First-principles data

When hexagonal Laves phase TaFe<sub>2</sub> is calculated with GGA-PBE, the a is 4.778 angstrom and the length of lattice vector c is 7.877 angstrom. When TaFe2 (P63/mmc) is measured, a = 4.81, c = 7.86 Å (C14).

We ran optB88-vdW on Au<sub>2</sub>HfAl in Fm-3m and found that its a is 6.611 angstrom. Experiment gives it a = 6.55 Å (Cu2AlMn type, from two-phase alloy of this nominal composition, X-ray powder diffraction).

When NaCl-type LaP is calculated with PBE+D3, the a is 5.987 angstrom. Experiment gives it a = 6.035 Å (B1).

We ran BEEF-vdW on α-Al<sub>2</sub>O<sub>3</sub> in R-3c and found that its incompressibility is 231 GPa. In the lab, Al2O3 (R-3c) shows a bulk modulus of 253 GPa (trigonal).

We ran HSE on Gd<sub>2</sub>O<sub>3</sub> in Ia-3 and found that its computed smallest direct gap is 5.19 eV. Experimentally, Gd2O3 (C2/m) has an optical gap of 5.1 eV (roughly, at an unstated temperature, by electron energy-loss spectroscopy, on a thinned polycrystal).

We ran r2SCAN+rVV10 on huanzalaite (MgWO<sub>4</sub>) and found that its stiffness matrix element C33 is 305 GPa, its stiffness matrix element C44 is 80.4 GPa and its stiffness matrix element C66 is 48.9 GPa.

When rock-salt BaTe in Fm-3m is calculated with PBE0, the computed bandgap energy is 2.98 eV.

We ran OFR2 on rock-salt CrN (remark: in its own antiferromagnetic order) and found that its net magnetic moment μ is 0.00 μB per atom.

We ran r²SCAN on rhombohedral B4C in R-3m (on the r2SCAN+D4 structure) and found that its optical permittivity ε<sub>opt</sub> is 7.84.

We ran BEEF-vdW, with its ensemble's spread on orthorhombic Ni<sub>4</sub>B<sub>3</sub> and found that its E<sub>form</sub> is -0.24 eV/atom. In experiments on it, the formation enthalpy is -179.1 kJ/mol, or -0.2652 eV/atom (orthorhombic, 298 K).

When YVO4 in I41/amd is calculated with vdW-DF3-opt2, the E<sub>form</sub> is -3.24 eV/atom.

We ran LDA on D03 Fe<sub>3</sub>Si and found that its incompressibility is 270 GPa.